| Crystal | Space group | Case | Method | Remark | Result | experimental value |
|---|---|---|---|---|---|---|
| tetragonal TiS₂ (titanium(IV) sulfide) | I4₁/amd | indium replacing titanium, 1 out of 8 | PBEsol | - | substitution energy 3.67 eV | - |
| monoclinic Al₄Cu₃Pt₂ | P2/m | neutral copper vacancy (next to 5 Al, 2 Cu and 3 Pt), 36-site supercell | LDA | - | near-Fermi-level density of states (DOS, window half-width ≈ 0.4 eV) 0.369 states/eV per atom | - |
| monoclinic Hg₃Zn₂SeTe₄ | C2 | - | vdW-DF-cx | doubtful: it includes the strain energy of another functional's geometry | heat of formation -0.21 eV/atom | - |
| orthorhombic PdScY | Pnma | gold replacing palladium, 1 out of 8 | r2SCAN+rVV10 | - | near-Fermi-level density of states (DOS, window half-width ≈ 0.4 eV) 1.002 states/eV per atom | - |
| triclinic Sb₂SeTe₂ | P1̄ | neutral interstitial antimony, 30-atom supercell, elemental reference states | BLYP+D3(BJ) | doubtful: it includes the strain energy of another functional's geometry | E_f 1.97 eV | - |
| monoclinic As₇P₅Te₁₂ | Cm | - | rVV10 | - | AsTe–PTe mixing energy (P3̄m1 endmembers as reference) -0.418 meV per atom | - |
| rhombohedral Pt₃AgSr₁₂ | R3̄ | - | PBEsol | - | atomic volume 41.8 Å³ per atom | - |
| RbMgAgTe2 | - | (100) film, about 9 Å thick, with S for the outermost Te | N12-SX | - | calculated E_g 1.99 eV | - |
| tetragonal In₂PtRhBa | P4/nmm | neutral barium vacancy, 30-site supercell | r²SCAN | - | mean outward displacement of first-shell atoms from the defect site -0.033 angstrom; maximum host-atom displacement 0.220 angstrom | - |
| Au3Ge2 | P-1 | (010) surface, 5.3 Å film | PBEsol | - | average nearest-neighbor distance 2.572 angstrom; height difference between the highest and lowest nuclei in the film 3.019 angstrom; minimum atomic pair distance r_min 2.531 angstrom | - |
| trirutile WCr₂O₆ | - | (1 0 0) slab, 6.8 Å thick film | HSE06 | not the ground state | ionization energy 7.16 eV | - |
| tetragonal AgAu₂Nb | P4/mmm | (1 1 0) slab, 8.1 Å thick film | PBEsol | - | near-Fermi-level density of states (DOS, window half-width ≈ 0.2 eV) 0.855 states/eV per atom | - |
| tetragonal CaCs₂H₄ | I4/mmm | - | HSE06 | - | unit cell dimension a 4.607 angstrom; unit-cell edge length c 15.55 angstrom; density ρ 3.119 g/cc; average nearest-neighbor distance 2.553 angstrom; average distance d_avg from Cs to the 9 nearest atoms 3.245 angstrom | a = 4.597, c = 15.528 Å (diffraction) |
| rhombohedral IrF₃ (iridium trifluoride) | R3̄c | (112̄0) slab, 9.9 Å thick film | HSE06 | - | calculated E_g (direct) 2.182 eV | - |
| tetragonal In₂NiTe₄ | I4̄ | neutral tellurium-on-indium antisite defect (site 1 of 2), 35-atom supercell, elemental reference states | PBEsol | - | E_f 1.17 eV | - |
| monoclinic SnMg₃STe₃ | Cm | - | PBEsol | doubtful: the gap is so narrow that the bands may be crossed or inverted | calculated E_g 0.12 eV | - |
| tetragonal AuPt₂Cr | P4/mmm | copper replacing platinum, 1 out of 16 | PBEsol | - | substitution energy 0.34 eV | - |
| monoclinic AgNCO | P2₁/m | antimony replacing silver, 1 out of 8 | CAM-B3LYP | - | calculated gap between the highest occupied and lowest unoccupied levels 3.959 eV; total magnetic moment per cell 2 μ_B; maximum spin magnetic moment on a single atom 0.539 μ_B | - |
| Sb2AsS2 | C2/m | Al substituting for As, 1 in 6 | r2SCAN+D3(BJ)-ATM | - | substitution energy 0.68 eV | - |
| monoclinic GaSi₃C₃N | Pm | indium replacing gallium, 1 out of 4 | HSE06 | - | calculated largest energy gap near the Fermi level 3.553 eV; calculated gap between the highest occupied and lowest unoccupied levels 3.553 eV | - |
| monoclinic MoW₂TaAs₆ | Cm | neutral tungsten-on-arsenic antisite defect (next to 1 Mo and 3 W), 30-atom supercell, elemental reference states | MS-B86bl | doubtful: it includes the strain energy of another functional's geometry | E_f 3.23 eV | - |
| tetragonal InRu₃Zr₂ | P4/mmm | neutral interstitial carbon, 24-site supercell | optB88-vdW | - | near-Fermi-level density of states (DOS, window half-width ≈ 0.4 eV) 0.401 states/eV per atom | - |
| Sc4Au3In | R-3m | (11-20) surface, 9.6 Å film | PBEsol | - | surface energy 1.18 J/m² | - |
| hexagonal Ti₄SiC₂S | P6̄m2 | (112̄0) slab, 7.7 Å thick film | HSE06 | doubtful: it includes the strain energy of another functional's geometry | surface energy 2.41 J/m² | - |